DFT results

Crystal, Symmetry, System, Theory, Remark, Result, measured
SbTiNbO6, "P-1, #2", -, r²SCAN, -, cell parameter a 4.848 angstrom; unit-cell edge length b 5.511 angstrom; unit-cell parameter c 8.640 angstrom, -
hexagonal cesium cadmium bromide, -, "(10-10) slab, 13.2 Å thick film", r²SCAN, -, calculated Eg 3.72 eV, bulk CsCdBr3 (P63/mmc): optical gap 4.1 eV (experimental value quoted from earlier work)
Ge2Ti2Te5, "P-3m1, #164", "Al at the Ge position, dopant: Al, 12.5%", LDA+SOC, -, DOS within ~0.4 eV of EF 0.708 states/eV per atom, -
Mg2Ni3P, "R-3m, #166", "neutral P on the Mg site, 24-atom simulation cell", GGA-PBE, -, mean outward displacement of first-shell atoms from the defect site -0.002 angstrom; maximum change in position of a host atom 0.259 angstrom, -
BeTe, F-43m, "(110) surface, 5.9 Å film", r2SCAN+D4, -, CBM depth below vacuum 4.06 eV, -
Pb5S4Se, "I4/mmm, #139", "(100) slab, 4.2 Å thick film", DFT-LDA, -, surface energy σ 0.35 J m⁻², -
Ag2In, "R3m, #160", "(11-20) slab, 9.1 Å thick film", DFT-LDA, doubtful, DOS within ~0.2 eV of EF 0.355 states/eV per atom, -
Au5CuSn6, "P-3m1, #164", "(10-10) slab, 7.6 Å thick film", optB88-vdW, -, calculated Eg 0.00 eV, -
Li4Zn4AsP3, P-43m, "Sn substituting for As, 1 in 4", GGA-PBE, -, cell parameter a 5.830 angstrom; average bond length at the dopant site (8 nearest neighbors) 2.630 angstrom; ΔV_atom/V_atom 1.452 %, -
zinc-blende GaAs, F-43m, "(110) surface, 10.1 Å film", PW91, doubtful: it includes the strain energy of another functional's geometry, surface energy σ 0.61 J m⁻², "surface energy 0.86 J/m² (zinc-blende, (110) face)"
rhombohedral bismuth, "R-3m, #166", "(0001) slab, 15.3 Å thick film", PET-MAD-S 1.6 (machine-learned potential), -, surface energy σ 0.17 J m⁻², "Bi (phase not stated): mean surface energy 0.55 J/m² (523 K, approximate value)"
Ba2SrHfTi2O9, Cmmm, -, r²SCAN, -, mean nearest-neighbour (NN) distance of hafnium for a coordination number of 6 2.055 angstrom, -
GaB3As4, "P-43m, #215", -, GGA-PBE, -, formation energy 0.09 eV atom⁻¹, -
RhCo2NiAl4, "P4/mmm, #123", -, LDA (VWN), -, DOS within ~0.4 eV of EF 0.484 states/eV per atom; spin polarization P close to the Fermi level 5.46 %; maximum local spin moment 0.206 μ_B, -
Sn4PbS3Te2, "R3m, #160", "(11-20) slab, 8.6 Å thick film", r²SCAN, -, CBM depth below vacuum 3.56 eV, -
BST50 (BaSrTi2O6), "Amm2, #38", "N at the O position (site 2 of 4), dopant: N, 16.7%", GGA-PBE, -, cell parameter a 3.982 angstrom; unit-cell edge length b 8.041 angstrom; unit-cell parameter c 8.154 angstrom; average bond length at the dopant site (2 nearest neighbors) 2.000 angstrom; ΔV_atom/V_atom 1.134 %, -
CaLa3Sn2, "P-3m1, #164", -, r²SCAN, doubtful: the cell and its end members may not have kept one structure, "energy of mixing ΔE_mix (reference states: La2Sn and Ca2Sn, both in space group P63/mmc) 27.08 meV per atom", -
In3GaSe3S, P3m1, "neutral In vacancy (site 1 of 3), 32-atom cell", PBE+D3(BJ), "doubtful: the moment doesn't fit the electron count, so bands are partly filled on this k-mesh", calculated maximum bandgap in the neighbourhood of the Fermi energy 0.212 eV; calculated occupied-unoccupied gap 0.000 eV, -
FeCoB2, "Pmn2_1, #31", "(100) slab, 6.0 Å thick film", GGA-PBEsol, -, nearest-neighbor distance averaged over all atoms 1.917 angstrom; distance between the top and bottom atomic planes of the slab 4.406 angstrom; minimum distance between any two atoms 1.776 angstrom, -
ilmenite-type magnesium metagermanate, "R-3, #148", "(0001) slab, 13.9 Å thick film", HSE06@PBE, -, calculated min. direct gap 5.404 eV, "bulk MgGeO3 (Pbca): optical gap 5.68 eV (polycrystal, 295 K, diffuse reflectance)"
ZnIn2Te3Se, "Cm, #8", -, GGA-PBE, doubtful: it includes the strain energy of another functional's geometry, "energy of mixing ΔE_mix (reference states: ZnIn2Se4 and ZnIn2Te4, both in space group I-42m) 6.310 meV per atom", -
Na6PBi, "P-6m2, #187", -, HSEsol, -, calculated maximum bandgap in the neighbourhood of the Fermi energy 0.333 eV; calculated occupied-unoccupied gap 0.333 eV, -
Bi2Sb2Se3STe2, "Pm, #6", -, PBE+D3(BJ), -, density ρ 6.907 g/cm3; nearest-neighbor distance averaged over all atoms 2.849 angstrom; cell parameter a 7.180 angstrom; unit-cell edge length b 4.144 angstrom; unit-cell parameter c 9.869 angstrom; conventional unit cell angle β 103.9 degrees, -
scandium aluminate (ScAlO3), "R-3c, #167", -, GGA-PBE, -, formation energy -3.18 eV atom⁻¹, -
beta-mercury, -, "(110) slab, 13.4 Å thick film", GGA-PBEsol, -, DOS within ~0.2 eV of EF 0.233 states/eV per atom, -
titanium orthosilicate (TiSiO4), "P2_1, #4", -, GGA-PBEsol, -, atomic volume 20.5 Å³ per atom, -
Cu8O3S, P-42m, "neutral S-on-Cu antisite (next to 2 O), 24-atom cell", GGA-PBE, -, calculated maximum bandgap in the neighbourhood of the Fermi energy 0.814 eV; calculated occupied-unoccupied gap 0.000 eV, -
BaGaBO3H2, P63/m, "Ge substituting for B, 16.7% Ge", PBE0@PBE, -, calculated maximum bandgap in the neighbourhood of the Fermi energy 2.884 eV; calculated occupied-unoccupied gap 1.978 eV; total spin moment per cell 1 μ_B; maximum local spin moment 0.129 μ_B, -
MgZnCdHgSe4, "Pm, #6", -, HSE06@PBE, -, calculated Eg 1.35 eV, -
chalcopyrite magnesium silicon arsenide, -, -, GGA-PBEsol, -, cell parameter a 5.936 angstrom; unit-cell parameter c 10.62 angstrom, "a = 5.908, c = 10.6 Å"
Hf2WTiC4, C2/m, "(010) surface, 4.8 Å film", MACE-MPA-0 (machine-learned potential), -, surface energy σ 3.05 J m⁻², -
niobium (Nb), -, "(111)-cut slab, roughly 10 Å in thickness, outermost Nb sites occupied by Au", GGA-PBEsol, -, workfunction 4.67 eV, -